Simulation summary

We ran LDA on Mg3O4Zn (Pm-3m, No. 221) ((001) biaxial strain, ε = -1%) (remark: doubtful; without LO-TO splitting) and found that its top zone-centre optical mode is 547 cm-1.
When Pb5Ge2Si5 (P3m1) is calculated with PET-OMat-S (machine-learned potential) (remark: without LO-TO splitting), the top zone-centre optical mode is 491 cm-1.
We ran SevenNet-0 (machine-learned potential) on CsTlPb2F6 (R3) (remark: without LO-TO splitting) and found that its top zone-centre optical mode is 356 cm-1.
We ran PET-MAD-S 1.6 (machine-learned potential) on Ga4ISSe2 (Cm, No. 8) (remark: without LO-TO splitting) and found that its top zone-centre optical mode is 358 cm-1.
When CsCl-type HfRu is calculated with PET-MAD-S 1.6 (machine-learned potential) (remark: without LO-TO splitting), the top zone-centre optical mode is 157 cm-1.
We ran rev-vdW-DF2 on ZrSe2 (zirconium diselenide) (Fm-3m, No. 225) (remark: without LO-TO splitting) and found that its top zone-centre optical mode is 156 cm-1.
When N5V4Zr (I4/mmm, No. 139) is calculated with PET-OMat-S (machine-learned potential) (remark: without LO-TO splitting), the top zone-centre optical mode is 661 cm-1.
When CaF2-type nickel disilicide (+3% uniaxial strain parallel to [001]) is calculated with LDA (remark: without LO-TO splitting), the top zone-centre optical mode is 346 cm-1.
We ran EAM (force field) on PdPt3 (R-3m, No. 166) (remark: without LO-TO splitting) and found that its top zone-centre optical mode is 184 cm-1.
We ran PET-OMat-S (machine-learned potential) on PbZnSe2 (P3m1) (remark: without LO-TO splitting) and found that its top zone-centre optical mode is 188 cm-1.
We ran PBEsol on GaInP2 (P3m1, No. 156) ((0001) biaxial strain, ε = +1.2%) (remark: without LO-TO splitting) and found that its top zone-centre optical mode is 348 cm-1. In the lab, unstrained GaInP2 (alloy, F-43m) shows a highest zone-centre phonon of 372 cm⁻¹ (infrared transmission).
When cubic cesium lead bromide (applied [001]–[110] shear of +3.6%) is calculated with CHGNet 0.3.0 (machine-learned potential) (remark: without LO-TO splitting), the top zone-centre optical mode is 95 cm-1.